First-principles data

r2SCAN predicts that Sr3Ir4Zn2 (C2/m) has an elastic constant C44 of 43.6 GPa, an elastic constant C55 of 28.6 GPa, an elastic constant C66 of 22.6 GPa, an elastic constant C15 of -13.2 GPa, an elastic constant C25 of 20.0 GPa and an elastic constant C35 of 28.9 GPa.
r2SCAN predicts that KTl(CN)4 (I4_1/a) has a Vzz(C) of -4.92 ×10²¹ V/m², an EFG asymmetry parameter η at the C site of 0.05, a Vzz(N) of -9.05 ×10²¹ V/m², an EFG asymmetry parameter η at the N site of 0.02, a magnitude of e²qQ/h at the N site of 4.47 MHz and a position of the highest-frequency peak in the nitrogen NQR spectrum of 3.38 MHz.
r2SCAN predicts that Sc4NiZn2Ga (R-3m) (remark: metallic, and in good metals electrons carry most of the heat) has a B/G ratio of 1.85, a compressional wave velocity of 5.51 km/s, a vt of 3.09 km/s, an average sound velocity of 3.44 km/s, a Debye temperature θD of 392 K and a κ_min of 0.96 W/(m·K).
r2SCAN gives W2Mo5 (C2/m) an optical absorption per unit volume of a small spherical particle in water between 400 and 700 nm of 9.1 μm²/μm³ and an optical absorption per unit volume of a small spherical particle in water between 700 and 1350 nm of 4.9 μm²/μm³.
r2SCAN predicts that MnCo (R-3m) has a Mn 3d contribution to N(EF) in states per eV per Mn atom of 0.51 and a Co 3d contribution to N(EF) in states per eV per Co atom of 0.74.
r²SCAN+rVV10 shifted to the HSE06 gap gives C5H7AgO2 (P2_1/c) an index of refraction at 8° to the a-axis for a wavelength of 589 nm of 1.74, a refractive index along the b axis at 589 nm of 1.85 and a refractive index (589 nm, nearly ⊥ ab plane) of 1.94.
r2SCAN gives SrRh2SnSb (P4/nmm) a density of 8.06 g/cm³.
When RbPbPS4 (P212121) is measured, the volume is 26.44 Å³/atom (153 K, diffraction). r²SCAN+rVV10 predicts that RbPbPS4 (Pnma) has an average volume per atom of 26.4 A^3/atom.
r2SCAN predicts that K2BaZn2O4 (C2/m) has a CBM effective mass of 0.44 m_e.
HSE06 gives ordered Sn0.5Ge0.5Se (Pmn2_1) a calculated band gap Eg of 0.96 eV.
r²SCAN+U predicts that K2AgCeBr6 (P2_1/c) has a Vzz(K) of -0.66 ×10²¹ V/m², an EFG asymmetry parameter η at the K site of 0.52, a magnitude of e²qQ/h at the K site of 0.965 MHz, a position of the highest-frequency peak in the potassium NQR spectrum of 0.504 MHz, a Vzz(Ag) of 1.22 ×10²¹ V/m² and an EFG asymmetry parameter η at the Ag site of 0.96.
r²SCAN+rVV10 predicts that Cs4LaU3Se8 (R-3m) has a formation energy of -1.74 eV per atom.
r2SCAN gives MnRh4AuGa2 (P4/mmm) a CIELAB lightness L* of 78, a color coordinate a* of -1, a b* value of 1 and a chroma (C*ab) of 1.
r²SCAN+rVV10 gives SrIn2P2 (P6_3/mmc) a Vzz(Sr) of 0.177 ×10²¹ V/m², an EFG asymmetry parameter η at the Sr site of 0.00, a magnitude of e²qQ/h at the Sr site of 1.31 MHz, a position of the highest-frequency peak in the strontium NQR spectrum of 0.218 MHz, a Vzz(In) of -10.5 ×10²¹ V/m² and an EFG asymmetry parameter η at the In site of 0.00.
r2SCAN predicts that cubic perovskite BaRuO3 (Pm-3m) has a reflectance dip wavelength of 700 nm and a reflectance at the dip minimum of 6 %.
r²SCAN+rVV10 gives Pa2O2Se2S (R-3m) a mean Bader effective charge QB of Pa of 2.54 e, a mean Bader effective charge QB of O of -1.21 e, a mean Bader effective charge QB of Se of -0.77 e and a mean Bader effective charge QB of S of -1.12 e.
Experimentally, Sr2Si (Pnma) has a volume of 33.35 Å³/atom (diffraction). r2SCAN gives orthorhombic Sr2Si (Pnma) an average volume per atom of 33.4 A^3/atom.
r²SCAN+rVV10 predicts that HgPoI (C2/m) has a formation energy of -0.20 eV per atom.
r2SCAN gives Sr2Pd4Sn3Bi (P-4m2) a reflectivity for light of wavelength 450 nm of 36 %, a reflectivity for light of wavelength 550 nm of 59 %, a reflectivity for light of wavelength 633 nm of 69 % and a reflectivity for light of wavelength 650 nm of 70 %.
HSE06 predicts that Cs2SrCo3F12 (C2/m) has a calculated Eg^dir of 1.50 eV.
r2SCAN gives Li3NbO4 (C2/m) a VB1–VB2 splitting of 0.00 eV.
r2SCAN gives CaIr2B2 (Fddd) a CIELAB lightness L* of 71, a color coordinate a* of -1, a b* value of -2 and a chroma (C*ab) of 2.
r²SCAN+U shifted to the HSE06 gap gives CoCr(PO4)2 (P2_1/m) a zero-frequency electronic refractive index of 1.97, a high-frequency dielectric constant ε∞ of 3.87, a n(589 nm) of 2.15, a Δn(λ → ∞) of 0.283, a 589 nm birefringence of 0.465 and a direct absorption edge (α = 1 μm⁻¹) of 2.42 eV.
r2SCAN gives Sc4Mo2Ge3C3 (C2/c) a calculated band gap Eg of 0.00 eV.
r2SCAN predicts that Ba2AgAu6Ga (R-3m) has an average interband ε₂ between 800 and 2500 nm of 27.
r2SCAN gives PdTe (R3m) a Vzz(Pd) of -5.42 ×10²¹ V/m², an EFG asymmetry parameter η at the Pd site of 0.41, a magnitude of e²qQ/h at the Pd site of 86.4 MHz, a position of the highest-frequency peak in the palladium NQR spectrum of 25.1 MHz, a Vzz(Te) of 4.36 ×10²¹ V/m² and an EFG asymmetry parameter η at the Te site of 0.33.
r2SCAN predicts that Lu5Ga3O (I4/mcm) has a Vzz(O) of 0.45 ×10²¹ V/m², an EFG asymmetry parameter η at the O site of 0.00, a magnitude of e²qQ/h at the O site of 0.276 MHz and a position of the highest-frequency peak in the oxygen NQR spectrum of 0.083 MHz.
r2SCAN gives MnPd6Pt2 (C2/m) a dNN(Mn–Pd) of 2.72 angstrom, a dNN(Pd–Pt) of 2.73 angstrom and a Pd–Pd nearest-neighbor distance of 2.75 angstrom.
r²SCAN+U predicts that KRa2Ni2F9 (R3m) has an n-type DOS effective mass of 11 m_e, a Nc at 300 K of 9.3e+20 cm⁻³, a spacing of the two lowest conduction bands in the spin channel of the CBM of 0.06 eV, an energy of the opposite-spin conduction band minimum above the CBM of 0.07 eV, a mdh* of 30 m_e and an effective density of states in the valence band at 300 K of 4e+21 cm⁻³.
r²SCAN+rVV10 gives AgAuF5 (C2/c) a magnitude of the Ag spin magnetic moment with spin-orbit coupling of 0.43 μ_B.
HSE06 predicts that SrNpO3 (Imma) has a calculated Eg^dir of 3.45 eV.
r2SCAN gives LaCo6Ge6 (P6/mmm) an unscreened Drude plasma frequency ħω_p of 1.85 eV, a lowest-energy plasmon of 16.78 eV, a solar absorptance αs (opaque) of 46 %, a daylight transmittance of a 10 nm film of 23 % and an average interband ε₂ between 800 and 2500 nm of 41.